In$_2$TeSeCl$_2$ (Cm, No. 8) | HSE | calculated least direct gap 2.37 eV
As$_4$SeS$_4$ (C2/c, No. 15) | HSE | calculated least direct gap 2.11 eV
Ba$_2$Mn$_2$SbAsF$_2$ (Pmma, No. 51) | HSE | calculated least direct gap 1.73 eV
WS$_2$ (P$\bar{6}$m2, No. 187) | HSE | calculated least direct gap 2.29 eV; vs experimental value: WS2 (phase not stated): smallest direct gap = 1.93 eV (single crystal, 5 K, exciton transition at K point, optical absorption)
BaNbO$_2$N (Pmma, No. 51) | HSE | calculated least direct gap 1.13 eV | density 6.67 g/cm³
CuScS$_2$ (P3m1, No. 156) | r²SCAN | calculated least direct gap 1.74 eV; vs experimental value: smallest direct gap = 2.3 eV (optical absorption)
CsSmSe$_2$ (R$\bar{3}$m, No. 166) | HSE (remark: 4f levels left out) | calculated least direct gap 3.17 eV
CuHS (Pnma, No. 62) | HSE | calculated least direct gap 1.96 eV
Li2BaTiTe4 (I-42m) | HSE | calculated least direct gap 1.68 eV
CrOBr$_2$ (C2/m, No. 12) | r2SCAN+rVV10 | calculated least direct gap 0.56 eV
CaAg$_2$SnPo$_4$ (I$\bar{4}$2m, No. 121) | HSE | calculated least direct gap 0.55 eV
RhAsS (Pca21) | HSE | calculated least direct gap 2.31 eV
Cs$_3$Ge$_3$BrCl$_8$ (Amm2, No. 38) | HSE | calculated least direct gap 1.79 eV
HfNF (Pmmn, No. 59) | HSE | calculated least direct gap 3.47 eV
Ti$_2$CO$_2$ MXene | HSE | calculated least direct gap 1.40 eV
Na$_2$HfWO$_6$ (R$\bar{3}$, No. 148) | HSE | calculated least direct gap 3.92 eV | density 6.98 g/cm³ | energy above competing phases 45 meV/atom